compound  space group  system  theory  remark  result  experimental value
SrAu3Ag2  P6/mmm, hexagonal  point defect Ag_Au⁰, 36-atom cell, from the pure elements  rev-vdW-DF2  doubtful: it includes the strain energy of another functional's geometry  defect formation energy 0.3 eV  -
ZrTaAlC(10-10)  P6_3mc, hexagonal  10.9 Å film  HSE06  -  WF 4.0 eV  -
Ca2LaZn3(101)  P4/mmm, tetragonal  10.3 Å film  HSE06  -  average DOS within approximately ±0.2 eV of the Fermi level 0.701 states/eV per atom  -
CsRb3Br4F4  Amm2  -  SevenNet-l3i5 (machine-learned potential)  -  heat of formation -1.9 eV atom⁻¹  -
HfZr2TaS8  C2/m  P substituting for S (site 3 of 4), 1 in 16  HSE06+D3(BJ)  -  average DOS within approximately ±0.4 eV of the Fermi level 0.203 states/eV per atom  -
Rb2TiF5(010)  Immm, orthorhombic  15.8 Å film  r2SCAN  -  WF 2.5 eV  -
Ta3B4  Immm, orthorhombic  point defect Ca_Ta (7-fold site), 1 in 15  BEEF-vdW  doubtful: it includes the strain energy of another functional's geometry  substitution energy 2.6 eV  -
spinel GeCu2O4  -  point defect P_Cu, 1 in 8  GAM  doubtful: the moment doesn't fit the electron count, so bands are partly filled on this k-mesh  calculated energy gap between occupied and unoccupied states 0.000 eV  -
Sr5Ca2  C2/c  -  r2SCAN  doubtful: it includes the strain energy of another functional's geometry  heat of formation 0.0 eV atom⁻¹  -
Mn2Rh3Ge  Cmmm, orthorhombic  -  r2SCAN  -  lowest optical phonon frequency at Γ (imaginary shown as negative) 103.0 1/cm  -
Ba2CaPt7B2  C2/m, monoclinic  point defect Ca_Pt⁰ (13-fold site), 36-atom cell  r2SCAN  -  average DOS within approximately ±0.4 eV of the Fermi level 0.281 states/eV per atom  -
TiRh2Ge  I4/mmm  -  PET-OMAD-S (machine-learned potential)  -  bulk modulus K 204 GPa  -
TcCl3  R-3m  I substituting for Cl (site 2 of 3), 1 in 18  vdW-DF3-opt2  -  calculated largest spacing between adjacent energy levels near the Fermi level 0.666 eV; calculated energy gap between occupied and unoccupied states 0.666 eV  -
Nb2Co3Zn2  R-3m  -  PBEsol  -  average DOS within approximately ±0.2 eV of the Fermi level 0.502 states/eV per atom; spin polarisation of the electronic states near the Fermi level 19.05 %; Hill shear modulus 43.23 GPa; VRH Young's modulus 119.5 GPa; stiffness matrix element C11 282.5 GPa; stiffness matrix element C12 142.0 GPa  -
Y2Cr2C3  C2/m, monoclinic  point defect B_C (3-fold site), 1 in 12  PET-MAD-S 1.6 (machine-learned potential)  -  substitution energy 0.2 eV  -
Ir3Sn4  R-3m, rhombohedral  -  HSE06  -  calculated bandgap 0.0 eV  -
LiMnF4  P2_1/c, monoclinic  -  HSE06  -  maximum site-projected spin moment 3.453 μB  -
V3W3Ge2(10-10)  R32, rhombohedral  3.9 Å film  PBEsol  -  average DOS within approximately ±0.2 eV of the Fermi level 0.984 states/eV per atom  -
Sr4CaO5  I4/m, tetragonal  -  r²SCAN+D4  -  volume 16 A^3/atom  -
Ru2RhCoAl4  R3m, rhombohedral  point defect Cu_Ru (8-fold site), 1 in 8  PBEsol  doubtful  net magnetic moment of the simulation cell (spin only) 0.277 μB  -
Fe5Si  P-3m1  (11-20) surface, 5.9 Å film  r2SCAN  doubtful: it includes the strain energy of another functional's geometry  surface energy 2.3 J/m2  -
AgAsO3(110)  C2/m, monoclinic  16.3 Å film  r2SCAN  -  electron affinity (EA) 5.3 eV  -
Zr4Al  I4/m, tetragonal  -  TM  -  average DOS within approximately ±0.2 eV of the Fermi level 1.260 states/eV per atom  -
UPS  P4/nmm  -  HSE06  -  magnetic moment 0.7 μB per atom  saturation moment per atom = 0.3467 μB (5 K, spontaneous moment from easy-axis magnetisation)
Sc4Rh2CoPd  R-3m  (10-10) surface, 5.2 Å film  PET-OMat-S (machine-learned potential)  -  surface energy 1.5 J/m2  -
Cd4Se3Te  Amm2, orthorhombic  point defect S_Te, 1 in 4  r2SCAN  -  substitution energy -0.6 eV  -
PbMn2Br6  -  2D sheet  BEEF-vdW  -  maximum site-projected spin moment 4.464 μB  -
InAlSe2(010)  C2/c, monoclinic  12.1 Å film  LDA  -  electron affinity (EA) 5.4 eV  -
Ba6PtS5(010)  C2/m, monoclinic  20.1 Å film  HSE06  -  surface energy 0.7 J/m2  -
Ca2Zn4Ga3Al  P-4m2, tetragonal  -  r2SCAN  -  average DOS within approximately ±0.4 eV of the Fermi level 0.318 states/eV per atom  -
In6NP5  Pmm2  Fe substituting for In (site 4 of 4), 1 in 12  r²SCAN+rVV10  doubtful: the moment doesn't fit the electron count, so bands are partly filled on this k-mesh  calculated energy gap between occupied and unoccupied states 0.000 eV  -
NbFeP  Pnma, orthorhombic  -  OFR2  -  average DOS within approximately ±0.4 eV of the Fermi level 0.478 states/eV per atom  -